First-principles data

a perovskite cell of 8 SrTiO3 units with co-substitution of 4 Sr by La and 4 Ti by Sc (one quasi-random cell, stress-free, space group P1, pseudocubic axes a ≤ b ≤ c) was studied in DFT (PBEsol) (remark: not checked against measurements), where its cell length a equals 3.958 Å, its cell parameter along the b axis equals 3.962 Å, its unit cell parameter c equals 3.974 Å, its V/Z equals 62.31 Å³, its average inter-octahedral bond angle at the shared anions equals 156.7 degrees and its maximum angular distortion of the unit cell from 90° equals 0.2 degrees. CrB-type SrSi (axes c < a < b) was studied in r2SCAN meta-GGA, where its a-axis length equals 4.823 Å, its unit-cell edge length b equals 11.325 Å and its unit-cell parameter c equals 4.053 Å. Measurements on SrSi (Cmcm) find a = 4.826, b = 11.337, c = 4.052 Å (on the paper's own axes). wz-AlN:Mg,Ti with 8.33% Mg and 8.33% Ti as percentages of all cation sites ((0001) film at 0% biaxial strain, one quasi-random Al40Mg4Ti4N48 cell) was studied in r2SCAN meta-GGA (remark: not checked against measurements), where its a-axis lattice parameter equals 3.151 Å and its c lattice parameter equals 4.987 Å. cubic rocksalt (B1) AlN with zinc and silicon substituting 4.17% and 4.17% of the cations, respectively (stress-free, one quasi-random Al44Zn2Si2N48 cell) was studied in r2SCAN meta-GGA (remark: not checked against measurements), where its a-axis lattice parameter equals 4.045 Å. Within DFT (PBEsol), layered hexagonal (held flat) AlN with Ca on 8.33% of the cation sites and Ta on 4.17% of the cation sites (stress-free, one quasi-random Al42Ca4Ta2N48 cell) (remark: not checked against measurements) is found to have an a-axis lattice parameter of 3.372 Å and a c lattice parameter of 4.228 Å. Within DFT (PBEsol), half-Heusler MgAuSn in F-43m is found to have an a-axis length of 6.4204 Å. Experiment gives MgAuSn (F-43m) a = 6.41 Å (filled zinc blende type). vacancy-compensated Zr-doped GaN in the layered hexagonal phase, kept flat, with 18.8% Zr and 6.25% vacancies per cation site (stress-free, one quasi-random Ga36Zr9N48 cell) was studied in DFT-LDA (remark: not checked against measurements), where its a-axis lattice parameter equals 3.352 Å and its c lattice parameter equals 4.679 Å. tr6-CaGe2 was studied in r2SCAN meta-GGA, where its a-axis length of the hexagonal cell equals 3.999 Å and its cell dimension c referred to hexagonal axes equals 30.403 Å. anatase-phase TiO2 in which 2 Ga and 1 Mo replace Ti atoms in a cell of 16 formula units (lowest arrangement found, stress-free, space group P-4m2, the ideal anatase cell's axes a ≤ b) was studied in DFT (PBEsol) (remark: not checked against measurements), where its cell length a equals 3.764 Å, its cell parameter along the b axis equals 3.764 Å, its unit cell parameter c equals 9.659 Å and its V/Z equals 34.22 Å³. Within DFT-LDA, Ruddlesden-Popper-type Sr3Ti2O7 ((001) film at -1% biaxial strain, space group I4/mmm, the ideal Ruddlesden-Popper cell's axes a ≤ b) (remark: not checked against measurements; its symmetry isn't settled) is found to have a cell length a of 3.811 Å, a cell parameter along the b axis of 3.811 Å, a unit cell parameter c of 20.164 Å, a V/Z of 146.44 Å³ and an average inter-octahedral bond angle at the shared anions of 178.5 degrees. Mg/Si co-doped zinc-blende GaN (25% Mg and 25% Si, as fractions of cation sites) (stress-free, one quasi-random Ga24Mg12Si12N48 cell) was studied in DFT-LDA (remark: not checked against measurements), where its a-axis lattice parameter equals 4.419 Å. wurtzite GaN with Zn on 16.7% of the cation sites and Zr on 16.7% of the cation sites ((0001) film at +2% biaxial strain, one quasi-random Ga32Zn8Zr8N48 cell) was studied in r2SCAN meta-GGA (remark: not checked against measurements), where its a-axis lattice parameter equals 3.339 Å and its c lattice parameter equals 5.139 Å. polar orthorhombic (Pca21) ZrO2 with Cd on 3.12% of the cation sites and compensating vacancies on 1.56% of the O sites (stress-free, one quasi-random Zr31CdO63 cell) was studied in DFT-LDA (remark: not checked against measurements), where its a-axis lattice parameter equals 5.213 Å, its unit-cell edge b equals 5.017 Å and its c lattice parameter equals 5.049 Å. the polar Pca2₁ phase of ZrO2 with 3.12 cat.% Ga and 3.12 cat.% Ta (stress-free, one quasi-random Zr30GaTaO64 cell) was studied in r2SCAN+rVV10 (remark: not checked against measurements), where its a-axis lattice parameter equals 5.270 Å, its unit-cell edge b equals 5.048 Å and its c lattice parameter equals 5.073 Å. Within DFT (PBEsol), the polar Pca2₁ phase of HfO2 with 3.12 cat.% Y and 3.12 cat.% Ta (stress-free, one quasi-random Hf30YTaO64 cell) (remark: not checked against measurements) is found to have an a-axis lattice parameter of 5.233 Å, a unit-cell edge b of 5.023 Å and a c lattice parameter of 5.048 Å. Within r2SCAN meta-GGA, zincblende Al0.83Sc0.17N with 12.5% Y cation substitution (stress-free, one quasi-random Al34Sc8Y6N48 cell) (remark: not checked against measurements) is found to have an a-axis lattice parameter of 4.563 Å. Within DFT-LDA, polar orthorhombic (Pca21) ZrO2 with Ge on 6.25% of the cation sites ((001) film at +2% biaxial strain, one quasi-random Zr30Ge2O64 cell) (remark: not checked against measurements) is found to have an a-axis lattice parameter of 5.333 Å, a unit-cell edge b of 5.098 Å and a c lattice parameter of 4.955 Å. wurtzite GaN with 2.08% Be on the cation sublattice and 2.08% O on the anion sublattice (stress-free, one quasi-random Ga47BeN47O cell) was studied in DFT-LDA (remark: not checked against measurements), where its a-axis lattice parameter equals 3.147 Å and its c lattice parameter equals 5.127 Å. Within r2SCAN+rVV10, rutile-structured TiO2 with 2 yttrium substituted for titanium and 1 missing oxygen atom per 8 formula units (lowest arrangement found, (101) film clamped to the lattice of RuO2, space group P1, the ideal rutile cell's axes) (remark: not checked against measurements; the rutile cell is partly reconstructed) is found to have a cell length a of 4.644 Å, a cell parameter along the b axis of 4.474 Å, a unit cell parameter c of 3.220 Å, a V/Z of 33.09 Å³ and a maximum angular distortion of the unit cell from 90° of 7.2 degrees. compositionally disordered face-centered cubic Ag0.833Mg0.167 was studied in r2SCAN meta-GGA, where its a-axis lattice constant equals 4.118 Å, its average Ag-Ag bond length, d_avg equals 2.915 Å, its mean d(Ag-Mg) equals 2.893 Å and its average Mg-Mg bond length, d_avg equals 3.085 Å. Within r2SCAN meta-GGA, the barium copper antimonide BaCu2Sb2 in #129 is found to have an a-axis length of 4.692 Å and a unit-cell parameter c of 10.727 Å. Within DFT (PBEsol), h-BN-like ZnO with 4.17% Cd substitution on the cation sublattice, layers constrained to be planar (stress-free, one quasi-random Zn46Cd2O48 cell) (remark: not checked against measurements) is found to have an a-axis lattice parameter of 3.426 Å and a c lattice parameter of 4.505 Å. TiO2 with a rutile-type crystal structure ((101) film clamped to the lattice of MoO2, space group P1, the ideal rutile cell's axes) was studied in r2SCAN+rVV10 (remark: not checked against measurements), where its cell length a equals 4.635 Å, its cell parameter along the b axis equals 4.848 Å, its unit cell parameter c equals 2.924 Å, its V/Z equals 32.82 Å³ and its maximum angular distortion of the unit cell from 90° equals 2.5 degrees. perovskite SrTiO3:Y,Nb (1 Y_Ti + 1 Nb_Ti per 4 f.u.) (lowest arrangement found, stress-free, space group P1, pseudocubic axes a ≤ b ≤ c) was studied in DFT-LDA (remark: not checked against measurements), where its cell length a equals 3.958 Å, its cell parameter along the b axis equals 3.974 Å, its unit cell parameter c equals 3.985 Å, its V/Z equals 62.67 Å³, its average inter-octahedral bond angle at the shared anions equals 159.7 degrees and its maximum angular distortion of the unit cell from 90° equals 0.2 degrees. Within r2SCAN+rVV10, layered hexagonal (held flat) Al0.67Sc0.33N with B on 2.08% of the cation sites (stress-free, one quasi-random Al31Sc16BN48 cell) (remark: not checked against measurements) is found to have an a-axis lattice parameter of 3.406 Å and a c lattice parameter of 4.320 Å. h-BN-like AlN with 41.7% In substitution on the cation sublattice, layers constrained to be planar (stress-free, one quasi-random Al28In20N48 cell) was studied in DFT (PBEsol) (remark: not checked against measurements), where its a-axis lattice parameter equals 3.470 Å and its c lattice parameter equals 4.564 Å. vacancy-compensated Y-doped Zn0.67Mg0.33O in the layered hexagonal phase, kept flat, with 4.17% Y and 2.08% vacancies per cation site (stress-free, one quasi-random Zn29Mg16Y2O48 cell) was studied in r2SCAN+rVV10 (remark: not checked against measurements), where its a-axis lattice parameter equals 3.463 Å and its c lattice parameter equals 4.357 Å. Within DFT-LDA, h-BN-like Al0.67Sc0.33N with 8.33% La substitution on the cation sublattice, layers constrained to be planar (clamped to the wurtzite phase's (0001) plane at +2% biaxial strain, one quasi-random Al28Sc16La4N48 cell) (remark: not checked against measurements) is found to have an a-axis lattice parameter of 3.374 Å and a c lattice parameter of 4.502 Å. w-GaN with 50% Sc on the cation sublattice, ordered as complete columns parallel to c (stress-free, Ga24Sc24N48 cell) was studied in r2SCAN+rVV10, where its a-axis lattice parameter equals 3.377 Å and its c lattice parameter equals 5.130 Å. HfO2 in the polar orthorhombic Pca2_1 structure with Y replacing 12.5% and Ce replacing 6.25% of the cations, charge-balanced by vacancies on 3.12% of the O sites (stress-free, one quasi-random Hf26Y4Ce2O62 cell) was studied in r2SCAN meta-GGA (remark: the polar phase is strongly distorted), where its a-axis lattice parameter equals 5.243 Å, its unit-cell edge b equals 5.120 Å and its c lattice parameter equals 5.134 Å. Within r2SCAN+rVV10, h-BN-like GaN with 25% In substitution on the cation sublattice, layers constrained to be planar (stress-free, one quasi-random Ga36In12N48 cell) (remark: not checked against measurements) is found to have an a-axis lattice parameter of 3.403 Å and a c lattice parameter of 4.794 Å. Within r2SCAN+rVV10, wurtzite GaN with Ca on 8.33% of the cation sites and Ge on 8.33% of the cation sites (stress-free, one quasi-random Ga40Ca4Ge4N48 cell) (remark: not checked against measurements) is found to have an a-axis lattice parameter of 3.218 Å and a c lattice parameter of 5.232 Å.